Computed values

crystal; space group; case; functional; remark; result; expt.
Nb₅CoSi₂; P4̄m2; -; MS0; -; formation energy -0.26 eV per atom; -
AgInVF6; F-43m; -; LDA; -; formation energy -2.27 eV per atom; -
La₂Fe₂O₃S₂; I4/mmm; under uniaxial strain of +2.4% in the [110] direction; HSE06; -; largest spin moment on one atom 3.605 μB; unstrained La2Fe2O3S2 (anti-Sr2MnO2Mn2Sb2 type, tetragonal, I4/mmm): ordered moment 3.3 μB (for Fe, 1.8 K, neutron powder diffraction)
Ca₂NbN₃; C2/c; (010) biaxial strain, ε = -3%; PBEsol+DMFT; -; calculated band gap 2.66 eV; -
ZrRuSi; P-62m; -; TM; doubtful: the k-mesh, or the interpolation on it, may be too coarse; "reflectance at 589 nm 55.33 %; refractive index at 589 nm 4.221; extinction coefficient at 589 nm 3.247"; -
BaBi2N2; I4/mmm; -; PET-MAD-S 1.6 (machine-learned potential); -; lowest optical phonon at the zone centre (negative if imaginary) -44.16 cm⁻¹; -
hafnium tungstate; P3̄m1; -; r²SCAN+D3(BJ); -; "lattice constant a 5.874 Å; lattice constant c 5.824 Å; density 6.433 g/cm³; mean distance to the nearest neighbour 1.799 Å"; -
CH₈N₄O₄Te; P1̄; -; HSE06+D3(BJ); doubtful: it includes the strain energy of another functional's geometry; formation energy -0.47 eV per atom; -
SiSn; I-4; +0.8% biaxial strain in the (001) plane; PBEsol; -; calculated band gap 0.45 eV; -
rutile vanadium dioxide; -; -; r2SCAN; -; magnetic moment 0.33 μB per atom; -
CoMoSe4; P2/c; -; HSE06; -; calculated band gap 0.00 eV; -
Cr₂Al; P3̄m1; up-up-down spin configuration; OFR2; -; magnetic moment 0.00 μB per atom; -
O1-nickel dioxide; -; -; HSE06+D3; -; calculated smallest direct gap 2.834 eV; -
RuCo₂GeSi₂; Amm2; under uniaxial strain of +2% in the [001] direction; r2SCAN; -; magnetic moment 0.31 μB per atom; -
Au₆Si; R3̄m; -; MN15-L; -; calculated band gap 0.00 eV; -
BaSb₇O₉; P4/mmm; -; r2SCAN; -; density of states within about 0.4 eV of the Fermi level 0.139 states/eV per atom; -
C₆H₁₂N₂O₄; P1̄; -; HSE06+D3; -; "lattice constant a 5.006 Å; lattice constant b 5.595 Å; lattice constant c 7.257 Å; density 1.509 g/cm³; mean distance to the nearest neighbour 1.114 Å; shortest distance from N to its first shell of neighbours 1.030 Å"; a = 5.068, b = 5.592, c = 7.247 Å (single crystal, 120 K, single-crystal X-ray diffraction, on the paper's own axes)
MgCa; Pm3̄m; -; LDA; -; "longitudinal speed of sound in a polycrystal 5.167 km/s; transverse speed of sound in a polycrystal 2.902 km/s; elastic Debye temperature 313.4 K"; -
Na₂SrSiSe₄; I4̄2m; -; WC; -; hole mass (harmonic mean over directions) 0.943 m_e; -
double perovskite LiLa₂TaO₆; -; under an applied pressure of 3 GPa; revPBE0; doubtful: the step to a band edge, which was taken from another method's bands, may not hold here; calculated band gap 6.52 eV; -
CaPbCl₄; C2/m; -; LDA; -; volume 26.8 Å³ per atom; -
In4SnTe4; Pa-3; -; LDA; -; lowest optical phonon at the zone centre (negative if imaginary) 23.77 cm⁻¹; -
AuRhO₂; R3̄m; +5.4% [11̄00]/[0001] shear strain; PBEsol; doubtful: the gap is so narrow that the bands may be inverted; electron effective mass 0.50 electron masses; -
RhTeCl; C2/m; -; PBEsol+DMFT; -; "largest lasting moment of a d shell in the paramagnet 0.000 μB; largest instantaneous moment of a d shell 1.145 μB"; -
MoRuCo; P6₃/mmc; same cell size and shape as TaRuCo; LDA; -; largest spin moment on one atom 0.000 μB; -
Mg₆MnAs₂; P6̄2c; -; PBEsol; not the ground state; formation energy -0.09 eV per atom; -
VW₃Se₅Te₃; P3m1; -; PBEsol; -; magnetic moment 0.08 μB per atom; -
Zn₃P₂O₈; P1̄; under uniaxial strain of -2.25% in the [010] direction; MACE-MPA-0 (machine-learned potential); -; volume 11.7 Å³ per atom; unstrained Zn3P2O8 (C2/c): volume 12.80 Å³/atom (diffraction)
1T-TiSe2; P-3m1; -1.5% uniaxial strain along [1-100]; MS2; -; "reflectance at 589 nm 37.30 %; refractive index at 589 nm 2.058; extinction coefficient at 589 nm 1.944; refractive index at 193 nm 1.118; extinction coefficient at 193 nm 1.593"; unstrained TiSe2 (P-3m1): refractive index 5.92
In3Al2GaN5As; Cm; -1% uniaxial strain along [010]; r2SCAN; -; "longest distance from Ga to its first shell of neighbours 2.320 Å; mean transverse strain 0.259 %"; -
TiCo₂Al; P4/mmm; -; r2SCAN; doubtful; magnetic moment 0.25 μB per atom; TiCo2Al (L2_1, Fm-3m): saturation moment per atom 0.177 μB
C₆H₆BrN; P2₁/m; -; HSE06+D3(BJ); -; calculated band gap 4.84 eV; -